Q: What does GGA-PBE give for tetragonal CaSnZr2O6 (#123)?
A: The calculated density is 5.068 g/cc, the average nearest-neighbour interatomic distance is 2.238 Å, the lattice parameter a is 4.151 Å, the c lattice constant is 8.314 Å and the average Sn-site bond length (12 nearest neighbors) is 2.978 Å.

Task: estimate the GGA-PBEsol result for cubic VNiP (#216) (+1.2% shear strain between [001] and [110]).
Answer: mean density of states in a window of roughly ±0.2 eV centred on E_F 0.876 states/eV per atom, average Fermi velocity 1.806 10⁵ m/s, spin polarisation in the vicinity of the Fermi level 57.96 %, maximum atom-resolved spin moment 1.309 μ_B, ΔE vs. the undeformed cell 0.249 meV atom⁻¹ and τ 0.533 GPa

Task: estimate the GGA-PBE result for tetragonal TiNbC2 (#123) (at 1.5 GPa) (remark: without LO-TO splitting).
Answer: highest optical phonon frequency at Γ 599 cm⁻¹

Q: What does GGA-PBEsol give for rhombohedral Pb5SeTe4 (#166) (-4.5% uniaxial strain along [11-20])?
A: The mean atomic volume is 31.8 Å³/atom.

Q: What does r²SCAN give for tetragonal AlNbRu6 (#123)?
A: The theoretical electronic band gap is 0.00 eV.

Task: estimate the Stillinger-Weber (force field) result for rhombohedral Cd2Hg5Se7 (#160).
Answer: G_H 21.93 GPa, isotropic Young's modulus in the Voigt–Reuss–Hill (VRH) scheme 57.71 GPa, elastic constant C11 84.22 GPa, elastic constant C12 37.47 GPa, elastic constant C13 34.78 GPa and elastic constant C33 87.00 GPa

Q: What does GGA-PBE give for ZnZrO3 (R3c) (remark: without LO-TO splitting)?
A: The highest optical phonon frequency at Γ is 710 cm⁻¹.

Task: estimate the GGA-PBEsol result for TiO2(B) (#12) (+1.5% biaxial strain in the (001) plane).
Answer: lattice parameter a 12.36 Å, cell length b 3.790 Å, c lattice constant 6.477 Å, calculated density 3.662 g/cc, average nearest-neighbour interatomic distance 1.863 Å and smallest first-neighbour distance of titanium 1.768 Å
In experiments on TiO2 (C2/m), a = 12.197, b = 3.754, c = 6.535 Å (on the paper's own axes). In experiments on unstrained TiO2 (TiO2(B), monoclinic, C2/m), the density is 3.73 g/cm³.

Task: estimate the GGA-PBE result for Sr2HfZrO6 (P4/mmm).
Answer: theoretical electronic band gap 3.42 eV

Task: estimate the r2SCAN+rVV10 result for C (Fd-3m) (remark: without LO-TO splitting).
Answer: highest optical phonon frequency at Γ 1326 cm⁻¹
Experiment gives it a highest zone-centre phonon of 1332 cm⁻¹ (diamond, single crystal, T2g, Raman).

Task: estimate the GGA-PBEsol result for rhombohedral InGaCuO4 (#160).
Answer: magnetic moment per atom 0.14 μ_B/atom

Task: estimate the revTPSS result for trigonal CdAl2SnO6 (#164) (-0.75% biaxial strain in the (0001) plane).
Answer: theoretical electronic band gap 0.00 eV